Compound; Space group; Functional; Volume [Å³ per atom]; observed
calcium metatantalate; P-3; r²SCAN; 13.3; CaTa2O6 (Pnma): volume 12.41 Å³/atom (diffraction)